Relaxed structures from a DFT study of Zr on Ti's site in TiO2 (P42/mnm)

They can include metastable forms and reference structures, such as a clean host or a free molecule. Learned potentials proposed many of the starting structures, and made any amorphous part.

A periodic cell (O52Ti25Zr, charge +2), relaxed in r2SCAN with forces of up to 0.16 eV/Å left:
78
Lattice="9.1927 0 -2.9531 0 4.5963 -8.8593 4.5963 9.1927 0" pbc="T T T"
O 7.495 5.441 -10.912
Ti 11.481 11.492 -10.359
O 10.109 8.315 -10.311
O 8.275 10.081 -10.291
O 10.079 12.858 -10.288
Ti 6.853 7.17 -10.229
Ti 4.636 4.703 -8.851
O 10.531 6.01 -8.877
O 3.216 7.809 -8.853
O 7.733 12.432 -8.855
O 12.392 12.435 -8.871
O 1.425 6.061 -8.842
O 5.99 6.065 -8.832
O 7.875 7.768 -8.829
Ti 4.526 9.22 -8.837
Ti 9.237 9.242 -8.803
O 5.956 10.638 -8.84
O 10.601 10.598 -8.849
Ti 9.334 4.44 -8.612
O 5.496 3.705 -7.399
O 3.701 5.498 -7.359
O 8.315 5.481 -7.368
Ti 2.307 6.892 -7.354
O 5.518 8.319 -7.408
O 10.109 8.317 -7.356
O 3.689 10.09 -7.364
O 8.302 10.105 -7.365
O 12.897 10.124 -7.436
Ti 6.945 11.518 -7.368
Ti 11.497 11.499 -7.428
O 0.884 3.717 -7.251
Ti 6.94 6.864 -7.313
O 3.22 3.188 -5.892
O 7.793 3.25 -5.925
Ti 4.602 4.527 -5.923
O 6.022 5.974 -5.898
O 10.586 5.987 -5.928
O 3.203 7.79 -5.898
O 7.802 7.814 -5.883
Ti 4.66 9.196 -5.95
Ti 9.256 9.2 -5.871
O 6.037 10.573 -5.876
O 10.606 10.627 -5.906
Ti 9.195 4.684 -5.772
O 12.898 10.154 -4.581
Ti 6.976 2.396 -4.516
O 3.692 5.498 -4.461
Ti 11.469 6.853 -4.454
O 5.499 8.279 -4.465
Ti 2.38 2.178 -4.387
O 5.482 3.656 -4.398
O 10.09 3.7 -4.406
O 8.298 5.521 -4.394
Ti 2.323 6.926 -4.45
Ti 6.839 6.894 -4.419
O 10.101 8.274 -4.422
O 0.954 3.646 -4.323
O 8.422 10.13 -4.35
O 1.45 1.373 -2.95
Ti 4.547 4.657 -2.998
O 5.995 5.974 -2.959
O 12.384 7.659 -2.979
O 3.18 7.791 -2.97
Ti 4.551 9.222 -3.041
O 3.202 3.214 -2.943
O 7.782 3.254 -2.945
Ti 9.207 4.584 -2.876
O 10.558 5.995 -2.94
O 7.801 7.766 -2.945
Ti 9.14 9.024 -2.897
O 6.291 1.203 -2.835
O 5.5 8.254 -1.631
O 3.742 0.921 -1.493
Ti 2.337 2.351 -1.487
O 5.452 3.738 -1.488
O 3.672 5.492 -1.491
Ti 6.877 6.841 -1.427
Zr 4.652 9.137 -0.071

A periodic cell (O52Ti25Zr, charge +2), relaxed in r2SCAN with forces of up to 0.17 eV/Å left:
78
Lattice="9.1927 0 -2.9531 0 4.5963 -8.8593 4.5963 9.1927 0" pbc="T T T"
O 10.072 7.662 -10.863
Ti 6.887 6.98 -10.339
O 8.366 9.98 -10.341
Ti 11.46 11.413 -10.281
O 10.089 12.868 -10.332
O 8.233 5.53 -10.169
Ti 4.707 4.588 -8.853
O 3.307 7.774 -8.866
Ti 4.68 9.198 -8.854
O 10.576 10.506 -8.864
O 6.023 10.618 -8.862
O 7.845 12.347 -8.863
O 12.382 12.345 -8.87
Ti 9.283 4.705 -8.807
O 5.963 6.021 -8.842
O 10.669 6.014 -8.842
O 7.793 7.817 -8.848
O 1.175 6.437 -8.684
Ti 9.026 9.307 -8.666
O 5.512 3.682 -7.385
O 3.697 5.434 -7.397
O 8.302 5.507 -7.384
Ti 6.91 6.862 -7.371
O 5.518 8.306 -7.367
O 10.059 8.3 -7.386
O 3.718 10.09 -7.397
O 12.921 10.105 -7.388
Ti 11.542 11.496 -7.401
Ti 6.886 11.61 -7.4
O 0.958 3.752 -7.338
Ti 2.607 6.908 -7.287
Ti 11.455 6.938 -7.313
O 8.242 10.105 -7.299
O 3.221 3.195 -5.888
O 7.759 3.204 -5.925
Ti 4.618 4.531 -5.868
Ti 9.173 4.503 -5.933
O 5.998 5.989 -5.913
O 10.574 6.004 -5.92
O 7.805 7.775 -5.895
O 3.198 7.877 -5.863
Ti 4.653 9.266 -5.936
O 6 10.622 -5.909
O 10.554 10.576 -5.924
Ti 9.254 9.152 -5.799
O 12.857 10.137 -4.58
O 10.119 3.719 -4.507
O 8.273 5.461 -4.454
Ti 6.881 6.925 -4.471
O 5.521 8.298 -4.451
Ti 2.294 2.248 -4.448
Ti 6.805 2.254 -4.439
O 0.907 3.68 -4.425
O 5.486 3.699 -4.415
O 3.727 5.524 -4.444
Ti 11.448 6.795 -4.412
O 10.087 8.261 -4.389
O 8.296 10.078 -4.406
O 3.23 3.226 -2.97
O 7.738 3.169 -2.996
Ti 9.11 4.621 -3.047
Ti 4.61 4.717 -2.963
O 7.833 7.754 -2.959
Ti 4.617 9.193 -3.003
O 1.444 1.419 -2.931
O 6.014 1.357 -2.938
O 10.583 5.884 -2.927
O 6.014 6.004 -2.935
O 12.295 7.725 -2.941
O 3.211 7.778 -2.918
Ti 9.148 9.193 -2.882
Zr 13.611 9.215 -2.943
Ti 2.411 2.431 -1.554
O 5.515 3.724 -1.49
O 3.696 5.493 -1.461
Ti 6.908 6.944 -1.484
O 5.582 8.343 -1.502
O 3.644 0.878 -1.438

A periodic cell (O128Ti63Zr, charge +2), relaxed in r2SCAN with forces of up to 0.15 eV/Å left:
192
Lattice="-9.1927 -9.1927 0 9.1927 -9.1927 0 0 -9.1927 11.8124" pbc="T T T"
O 1.387 -16.919 0.012
O 1.408 -12.377 -0.001
O -1.401 -10.586 0.001
O 3.21 -10.6 0
Ti 4.557 -9.32 0.015
Ti 0 -9.19 0.021
O 3.19 -5.963 0.003
Ti -4.605 -4.619 0.008
O -3.229 -3.228 -0.001
O 6.293 -7.978 0.095
O 7.486 -8.348 0.875
O 3.757 -8.268 1.442
Ti 2.296 -16.074 1.488
O -3.746 -14.661 1.452
O 0.917 -14.657 1.47
O -5.513 -12.862 1.473
O -0.905 -12.889 1.487
O 3.692 -12.893 1.482
Ti -6.875 -11.48 1.49
Ti -2.306 -11.483 1.466
Ti 2.307 -11.497 1.509
Ti 6.884 -11.538 1.472
O -3.717 -10.098 1.467
O 0.906 -10.098 1.47
O 5.498 -10.127 1.49
O -5.513 -8.288 1.481
O -0.893 -8.287 1.47
Ti -2.302 -6.891 1.463
Ti 2.313 -6.894 1.47
O -3.701 -5.506 1.479
O 0.912 -5.494 1.468
O -0.901 -3.718 1.484
Ti -2.318 -15.809 1.571
O -8.323 -10.057 1.594
O 1.322 -16.983 2.935
Ti 4.602 -13.793 2.948
O -3.211 -12.395 2.94
O -1.402 -10.588 2.941
O 3.205 -10.574 2.943
O 7.804 -10.564 2.938
Ti 0.004 -9.191 2.936
O -3.199 -7.795 2.941
O 1.419 -7.8 2.936
O -1.398 -5.994 2.941
O 3.209 -5.984 2.947
Ti 0.008 -4.596 2.948
O -3.191 -16.924 2.958
O -1.317 -15.219 2.974
O 3.192 -15.196 2.969
Ti -4.611 -13.775 2.977
Ti 0.058 -13.742 2.958
O -7.789 -12.389 2.965
O 1.417 -12.379 2.959
O 6.005 -12.406 2.969
O -6 -10.598 2.968
Ti -4.603 -9.193 2.955
Ti 4.643 -9.137 2.95
Ti 0.129 -18.539 3.198
O 3.676 -17.495 4.427
Ti 2.289 -16.088 4.438
O -3.674 -14.683 4.415
O 0.914 -14.68 4.43
O 5.493 -14.692 4.423
O -5.483 -12.906 4.441
O -0.899 -12.893 4.418
O 3.702 -12.886 4.421
O 8.31 -12.873 4.426
Ti -6.841 -11.586 4.446
Ti -2.305 -11.494 4.415
Ti 2.345 -11.459 4.436
Ti 6.906 -11.478 4.431
O -3.696 -10.089 4.425
O 0.912 -10.094 4.403
O 5.515 -10.074 4.42
O -0.896 -8.288 4.399
O 3.71 -8.291 4.426
Ti -2.293 -6.883 4.39
Ti 2.304 -6.889 4.421
O 0.906 -5.498 4.426
O 0.945 -19.329 4.545
O -0.89 -17.518 4.453
Ti -2.288 -16.135 4.489
Ti 0.012 -9.203 5.842
O -1.398 -19.774 5.921
O -3.181 -16.994 5.918
O 1.389 -16.991 5.92
O -5.979 -15.188 5.893
O -1.39 -15.197 5.915
O 3.197 -15.194 5.898
Ti -4.553 -13.833 5.933
Ti 0.009 -13.78 5.902
Ti 4.594 -13.777 5.883
O -7.766 -12.397 5.918
O -3.198 -12.397 5.895
O 1.412 -12.39 5.888
O 5.998 -12.384 5.899
O -5.97 -10.603 5.904
O -1.397 -10.596 5.882
O 3.219 -10.594 5.904
Ti -4.602 -9.197 5.905
Ti 4.599 -9.202 5.908
O -3.206 -7.789 5.878
O 1.404 -7.793 5.888
O -1.402 -5.984 5.886
Ti 0.004 -4.596 5.9
Ti -0.028 -18.338 6.043
Ti 6.868 -16.104 7.307
O 0.907 -10.098 7.318
O -0.912 -8.285 7.309
O -0.884 -22.063 7.371
Ti -2.295 -20.676 7.377
Ti 2.355 -20.654 7.378
O -3.694 -19.284 7.385
O 0.907 -19.284 7.405
O -5.487 -17.481 7.373
O -0.896 -17.475 7.437
O 3.709 -17.485 7.384
Ti -6.902 -16.097 7.367
Ti -2.302 -16.063 7.42
Ti 2.315 -16.091 7.392
O -8.286 -14.678 7.374
O -3.694 -14.704 7.394
O 0.906 -14.703 7.375
O 5.498 -14.691 7.362
O -5.484 -12.891 7.376
O -0.889 -12.893 7.377
O 3.705 -12.899 7.379
Ti -2.287 -11.486 7.362
Ti 2.291 -11.504 7.378
O -3.682 -10.076 7.382
Ti -0.029 -9.176 8.741
Ti 0.043 -22.928 8.84
O -7.786 -16.978 8.831
O 6.011 -16.949 8.849
O 7.802 -15.135 8.8
Ti 0.017 -13.806 8.848
Ti 4.625 -13.806 8.819
O -3.205 -12.416 8.826
O 1.415 -12.411 8.84
O -1.408 -10.605 8.842
O 3.204 -10.601 8.838
O -3.191 -21.599 8.861
O 1.422 -21.571 8.851
O -1.4 -19.775 8.865
O 3.208 -19.761 8.875
Ti -4.611 -18.392 8.861
Ti 0.023 -18.404 8.931
Ti 4.646 -18.355 8.874
O -3.196 -16.989 8.865
O 1.432 -17.004 8.882
O -5.997 -15.179 8.851
O -1.394 -15.194 8.865
O 3.212 -15.187 8.858
Ti -4.615 -13.778 8.875
O 8.291 -17.425 10.164
Ti 7.002 -15.967 10.221
O 0.912 -10.127 10.166
O 0.898 -23.867 10.322
O -0.883 -22.057 10.321
O 3.691 -22.081 10.336
Ti -2.301 -20.68 10.33
Ti 2.299 -20.704 10.318
O -3.713 -19.288 10.342
O 5.51 -19.308 10.329
O -5.511 -17.48 10.333
O -0.89 -17.483 10.349
Ti -6.891 -16.058 10.312
Ti -2.309 -16.089 10.342
Ti 2.326 -16.089 10.344
O -3.701 -14.694 10.332
O 0.919 -14.69 10.339
O -0.904 -12.927 10.313
O 3.697 -12.879 10.31
Ti -2.314 -11.562 10.305
Ti 2.302 -11.512 10.319
O 0.908 -19.298 10.356
O 3.801 -17.439 10.395
O 5.488 -14.721 10.36
Zr 0.029 -9.263 11.719
O -1.404 -24.321 11.8
Ti 0.015 -22.944 11.806
O -3.205 -21.589 11.805
O -6.049 -19.748 11.808
Ti -4.606 -18.373 11.811
O -3.204 -16.988 11.811
O 1.426 -17.001 11.81
O -5.991 -15.184 11.806
O -1.401 -15.188 11.81
Ti 0.008 -13.801 11.805
Ti 4.55 -13.736 11.768
O 1.364 -12.346 11.806
O -1.406 -10.743 11.78

A periodic cell (O52Ti25Zr, charge +2), relaxed in HSE06 with forces of up to 0.17 eV/Å left:
78
Lattice="9.1927 0 -2.9531 0 4.5963 -8.8593 4.5963 9.1927 0" pbc="T T T"
O 7.492 5.469 -10.936
Ti 11.478 11.497 -10.363
O 10.097 8.318 -10.31
O 8.284 10.082 -10.29
O 10.072 12.865 -10.29
Ti 6.85 7.184 -10.232
O 10.548 6.009 -8.873
O 3.211 7.805 -8.853
O 7.723 12.411 -8.852
O 12.384 12.42 -8.864
Ti 4.65 4.728 -8.85
O 1.426 6.067 -8.837
O 5.997 6.067 -8.825
O 7.86 7.768 -8.833
Ti 4.518 9.212 -8.831
Ti 9.233 9.241 -8.8
O 5.966 10.636 -8.844
O 10.605 10.599 -8.846
Ti 9.348 4.424 -8.602
O 5.488 3.713 -7.396
O 3.707 5.49 -7.362
O 8.327 5.472 -7.366
O 5.505 8.326 -7.403
O 10.101 8.321 -7.358
O 3.696 10.084 -7.369
O 8.309 10.1 -7.366
O 12.901 10.114 -7.432
Ti 6.957 11.516 -7.373
Ti 11.493 11.496 -7.434
Ti 2.301 6.879 -7.347
Ti 6.96 6.855 -7.308
O 0.869 3.725 -7.248
Ti 4.681 9.202 -5.955
O 3.215 3.182 -5.896
O 7.787 3.244 -5.921
Ti 4.59 4.514 -5.928
O 6.028 5.987 -5.901
O 10.594 5.997 -5.919
O 3.193 7.783 -5.9
O 7.796 7.799 -5.887
Ti 9.269 9.193 -5.87
O 6.041 10.582 -5.877
O 10.609 10.632 -5.908
Ti 9.199 4.705 -5.758
O 12.904 10.149 -4.591
Ti 6.983 2.41 -4.532
O 3.697 5.489 -4.453
Ti 2.332 6.933 -4.457
O 5.495 8.286 -4.468
Ti 2.387 2.156 -4.382
O 5.473 3.667 -4.405
O 10.088 3.711 -4.404
O 8.308 5.519 -4.398
Ti 6.822 6.892 -4.427
Ti 11.472 6.851 -4.446
O 10.096 8.283 -4.425
O 8.411 10.113 -4.362
O 0.951 3.653 -4.326
O 1.459 1.384 -2.951
O 7.774 3.264 -2.955
Ti 4.548 4.659 -3.003
O 5.998 5.98 -2.963
O 12.37 7.667 -2.972
O 3.172 7.783 -2.973
Ti 4.546 9.224 -3.045
O 3.197 3.197 -2.938
Ti 9.204 4.576 -2.867
O 10.567 5.998 -2.936
O 7.797 7.763 -2.946
Ti 9.12 9.003 -2.894
O 6.318 1.216 -2.83
O 5.488 8.261 -1.626
O 3.751 0.907 -1.49
Ti 2.333 2.356 -1.482
O 5.447 3.74 -1.489
O 3.678 5.49 -1.49
Ti 6.868 6.834 -1.414
Zr 4.655 9.142 -0.069

A periodic cell (O52Ti25Zr, charge +2), relaxed in DD-RSH-CAM with forces of up to 0.21 eV/Å left:
78
Lattice="9.1927 0 -2.9531 0 4.5963 -8.8593 4.5963 9.1927 0" pbc="T T T"
O 7.483 5.494 -10.943
Ti 11.479 11.496 -10.355
O 10.093 8.319 -10.311
O 8.286 10.079 -10.289
O 10.068 12.866 -10.3
Ti 6.839 7.185 -10.238
Ti 4.655 4.721 -8.855
O 10.558 6.002 -8.868
O 3.207 7.803 -8.853
O 7.721 12.404 -8.851
O 12.392 12.415 -8.855
O 1.433 6.065 -8.839
O 5.996 6.074 -8.83
O 7.843 7.778 -8.839
Ti 4.519 9.212 -8.827
Ti 9.241 9.237 -8.808
O 5.966 10.635 -8.845
O 10.608 10.604 -8.842
Ti 9.351 4.424 -8.602
O 5.489 3.718 -7.395
O 3.711 5.488 -7.371
O 8.336 5.469 -7.362
O 5.5 8.328 -7.4
O 10.101 8.324 -7.359
O 3.698 10.084 -7.37
O 8.316 10.098 -7.368
O 12.908 10.109 -7.426
Ti 6.958 11.502 -7.374
Ti 11.493 11.498 -7.427
Ti 2.306 6.883 -7.347
Ti 6.958 6.854 -7.317
O 0.863 3.736 -7.246
Ti 4.676 9.205 -5.952
O 3.215 3.178 -5.9
O 7.788 3.241 -5.918
Ti 4.584 4.52 -5.927
O 6.032 5.989 -5.905
O 10.592 5.996 -5.909
O 3.188 7.778 -5.894
O 7.796 7.791 -5.891
Ti 9.268 9.196 -5.871
O 6.042 10.585 -5.874
O 10.615 10.636 -5.904
Ti 9.205 4.701 -5.765
O 12.905 10.153 -4.598
Ti 6.991 2.406 -4.529
O 5.493 8.291 -4.469
Ti 2.394 2.17 -4.379
O 5.479 3.672 -4.413
O 10.087 3.717 -4.401
O 3.702 5.486 -4.447
O 8.311 5.512 -4.399
Ti 2.327 6.928 -4.448
Ti 6.825 6.888 -4.435
Ti 11.476 6.854 -4.443
O 10.088 8.283 -4.421
O 8.396 10.097 -4.364
O 0.948 3.657 -4.326
O 1.463 1.387 -2.956
O 7.769 3.271 -2.953
Ti 4.557 4.654 -2.999
O 6 5.985 -2.963
O 12.361 7.67 -2.969
O 3.172 7.781 -2.971
Ti 4.552 9.218 -3.039
O 3.202 3.195 -2.937
Ti 9.203 4.581 -2.872
O 10.57 5.999 -2.932
O 7.79 7.754 -2.945
Ti 9.107 8.995 -2.897
O 6.312 1.234 -2.833
O 5.488 8.257 -1.62
O 3.75 0.899 -1.49
Ti 2.328 2.353 -1.483
O 5.449 3.746 -1.482
O 3.681 5.486 -1.489
Ti 6.873 6.831 -1.416
Zr 4.644 9.143 -0.079
